{"formula": "orthorhombic ZnHo2BaO5", "sg": "#62", "xc": "r2SCAN0", "remark": "4f levels left out", "calculated E_g (direct) [eV]": 5.80}
{"formula": "full-Heusler SnTiNi2", "observed": "formation enthalpy = -187 kJ/mol, or -0.485 eV/atom (298 K, direct reaction calorimetry)", "xc": "BEEF-vdW, with its ensemble's spread", "formation energy from the elements [eV atom⁻¹]": -0.42}